[LDA] RbIrS2 (No. 164): bulk modulus = 89 GPa
[MS-PBEl] Ta (Im-3m), +1.2% uniaxial strain along [111]: volume = 18 Å³ per atom [observed: unstrained Ta (Im-3m): volume = 18.01 Å³/atom (diffraction)]
[r²SCAN] In2Al5As6P (No. 160): volume = 24 Å³ per atom
[r2SCAN+D3(BJ)] β-CuCNS (No. 186): lowest optical phonon at the zone centre (negative if imaginary) = 23.58 cm⁻¹, mean electronic relative permittivity = 4.669, long-wavelength refractive index (mean over directions) = 2.161, birefringence (extraordinary less ordinary index) = 0.577
[SevenNet-0+D3(BJ) (machine-learned potential)] RbNa2SbO4 (No. 121): energy of formation = -1.7 eV per atom
[rev-vdW-DF2] Ti4RhPd (No. 123): density of states within about 0.2 eV of the Fermi level = 0.687 states/eV per atom
[r²SCAN] Sc2HfN (Immm): volume = 18 Å³ per atom
[r²SCAN] ScAlCO (No. 166): lattice constant a = 3.274 Å, lattice constant c = 30.12 Å, density = 3.562 g/cm³, mean distance to the nearest neighbour = 1.990 Å [observed: a = 3.26, c = 30.116 Å (293 K, X-ray diffraction)]
[PBEsol] SrLaZr2O6 (I-42m), on the lattice of SrLaTi2O6: density of states within about 0.2 eV of the Fermi level = 0.284 states/eV per atom
[SevenNet-l3i5+D3(BJ) (machine-learned potential)] monoclinic As2Te3, -4.5% [001] uniaxial strain (remark: without LO-TO splitting): top optical phonon = 188 cm⁻¹ [observed: unstrained As2Te3 (alpha, monoclinic, C2/m): highest zone-centre phonon = 200 cm⁻¹ (powder, 300 K, Raman spectroscopy)]
[HSE06] CoCuAl2 (Fm-3m): density of states within about 0.2 eV of the Fermi level = 0.377 states/eV per atom, mean Fermi velocity = 7.528 10⁵ m/s, shear modulus (Hill average) = 66.91 GPa, Young's modulus (Hill average) = 176.2 GPa, elastic constant C11 = 198.1 GPa, elastic constant C12 = 141.7 GPa
[r2SCAN+D3(BJ)] tetragonal GeO2, [001], [110] shear strain component = +4.5%: theoretical smallest direct gap = 2.587 eV [observed: unstrained GeO2 (rutile, P42/mnm): optical gap = 5.35 eV (direct-allowed transition)]
[r²SCAN] BaCaMo2O8 (No. 82): energy of formation = -2.8 eV per atom
[mBJ] Al2SSe2 (No. 44): mean electron mass = 0.42 electron masses
[PET-OMAD-S (machine-learned potential)] stannite-type Ag2ZnSnS4, -0.5% isotropic strain within the (110) plane: volume = 22 Å³ per atom
[HSE06] WFe3 (Pm-3m) (remark: doubtful: the cell isn't fully relaxed): energy of formation = 0.7 eV per atom
[r²SCAN] NiPdAu2Sb8 (No. 139): volume = 25 Å³ per atom
[HSE12s] TaCoNi2 (Fmmm): volume = 12 Å³ per atom
[LDA] ScZnGaIn (No. 47): energy of formation = -0.5 eV per atom
[DD-r2SCANH] Ba2AuO2F (No. 166): theoretical smallest direct gap = 4.555 eV
[optB88-vdW] Hf3MoGa2 (No. 10): density of states within about 0.4 eV of the Fermi level = 0.426 states/eV per atom
[r²SCAN] LaYCo (No. 71), at 4 GPa: theoretical band gap = 0.0 eV
[LDA] ZrHfIr6 (No. 123) (remark: doubtful: it includes the strain energy of another functional's geometry): energy of formation = -0.7 eV per atom
[r²SCAN] B3PSb2 (P3m1): lowest optical phonon at the zone centre (negative if imaginary) = 90.99 cm⁻¹
[MACE-MPA-0 (machine-learned potential)] Zr2ZnGa (No. 123) (remark: without LO-TO splitting): top optical phonon = 186 cm⁻¹
[HSE06] Zn3Ge5 (No. 166) (remark: doubtful: it includes the strain energy of another functional's geometry): energy of formation = 0.3 eV per atom
[r2SCAN+D3(BJ)] Au2P2Se3O (No. 8): mean distance from the O site to its first shell of neighbours = 1.536 Å
[PBEsol] Rb3KSe2 (No. 115): elastic Debye temperature = 148.1 K
[rev-vdW-DF2] r-BN (R3m), -1% uniaxial strain along [11-20]: volume = 9 Å³ per atom [observed: unstrained BN (F-43m): volume = 5.91 Å³/atom (diffraction)]
[PET-OMat-S (machine-learned potential)] NiCu2Ag2 (No. 8): volume = 14 Å³ per atom
[WC] Sr2CdO3 (No. 44), +2.4% isotropic strain within the (001) plane: theoretical smallest direct gap = 1.488 eV
[vdW-DF-cx] BiSbSe2Te (P21/m): mean electron mass = 0.11 electron masses